wurtzite GaAs (P63mc); GGA-PBE; calculated smallest direct gap: 0.505 eV; vs observed: GaAs (F-43m): band gap = 1.43 eV (bulk)
Ga7AlP8 (P3m1); RPBE; volume: 22 Å³ per atom
MgZnSSe (P3m1), -0.8% strain applied along the [0001] axis; GLLB-SC; calculated band gap: 3.5 eV
SnSi11 (Cm), external pressure of 8 GPa; HSE06 (remark: doubtful: the step to a band edge, which was taken from another method's bands, may not hold here); calculated band gap: 0.4 eV
Ti3Fe5 (Im-3m); BLYP; density of states within about 0.2 eV of the Fermi level: 0.633 states/eV per atom; spin polarisation near the Fermi level: 43.36 %; largest spin moment on one atom: 2.379 μB
RuSi2 (Fm-3m), lattice fixed to that of CoSi2; GGA-PBEsol; density of states within about 0.2 eV of the Fermi level: 0.585 states/eV per atom; mean Fermi velocity: 6.623 10⁵ m/s
WSiC2 (P63mc), (10-10) plane strained biaxially by -3.6%, remaining dimensions unchanged; GGA-PBEsol; density of states within about 0.2 eV of the Fermi level: 0.438 states/eV per atom
Li2MgPb (P63/mmc), -1.2% isotropic strain within the (10-10) plane; r²SCAN; volume: 22 Å³ per atom; vs observed: unstrained Li2MgPb (Fm-3m): volume = 19.49 Å³/atom (diffraction)
Bi2Te (P4/nmm), external pressure of 2 GPa; GFN1-xTB (tight binding); volume: 26 Å³ per atom
B2PN (P-4m2), -1.6% isotropic strain within the (001) plane; GGA-PBEsol; energy relative to the unstrained cell: 7.289 meV/atom; mean in-plane stress, positive in tension: -8.477 GPa
TiMo3N4 (P2/m); MACE-MPA-0 (machine-learned potential); lowest optical phonon at the zone centre (negative if imaginary): 50.94 cm⁻¹
Ba2BiTaO6 (P4/mmm); LDA; volume: 15 Å³ per atom
CdZnS2 (R-3m); vdW-DF-C09 (remark: doubtful: the gap is so narrow that the bands may be crossed or inverted); calculated band gap: 0.0 eV
KNi2Se2 (I4/mmm); GGA-PBE; density of states within about 0.2 eV of the Fermi level: 1.210 states/eV per atom
half-Heusler MgPtSb; SevenNet-l3i5 (machine-learned potential); formation energy: -0.7 eV per atom
BaCaTi2O6 (Fm-3m); LAK; calculated smallest direct gap: 2.388 eV
L12 Fe3Pt; GGA-PBEsol; lattice constant a: 3.687 Å; density: 12.01 g/cm³; mean distance to the nearest neighbour: 2.607 Å; vs observed: a = 3.76 Å (cP4)
Ti2SiGe3 (C2221); GGA-PBEsol; formation energy: -0.5 eV per atom
InLiSe (P4/mmm); r²SCAN (remark: doubtful: it includes the strain energy of another functional's geometry); formation energy: -0.6 eV per atom
In5AlP6 (P-4m2), external pressure of 1.5 GPa; GGA-PBEsol; electron effective mass: 0.09 electron masses
ReSSe (P-3m1); optB88-vdW; bulk modulus: 46 GPa
CeLaCo2Si2 (P4mm), +0.5% biaxial strain in the (001) plane; GGA-PBEsol; volume: 18 Å³ per atom
Si2CGe (Cm); r²SCAN; volume: 15 Å³ per atom
Pt4Ni2CuAgAl8 (Imm2), +3% isotropic strain within the (001) plane; PET-OMat-S (machine-learned potential); energy relative to the unstrained cell: 10.13 meV/atom; mean in-plane stress, positive in tension: 3.896 GPa